Calculations on rhombohedral Ti₂AlC (titanium aluminum carbide) [R3̄m] with WC yield a calculated band gap of 0.0 eV. When Ti2AlC (MAX phase) is measured, the band gap is 0 eV (metallic, no gap).
With MS2, we obtain for cubic BaF₂ [Fm3̄m] (started as fluorite) a calculated band gap of 7.2 eV. Experiment gives BaF2 (Fm-3m) a band gap of 10.5 eV.
With evGW0@r2SCAN, we obtain for stannite Cu₂ZnSiTe₄ (at 1.5 GPa) a calculated band gap of 0.9 eV. Experiment gives Cu2ZnSiTe4 (stannite, I-42m) at ambient pressure a band gap of 1.47 eV (300 K, direct).
With GGA-PBEsol, we obtain for orthorhombic Y₂Au₂Te (yttrium gold telluride) [Amm2] a calculated band gap of 0.0 eV.